Computed values

antiperovskite Sr<sub>3</sub>BiN, share: 35
functional: HSE06 with 35% exact exchange
band gap by HSE06 with 35% exact exchange: 1.23 eV
experimental value: band gap = 0.89 eV (powder, diffuse reflectance)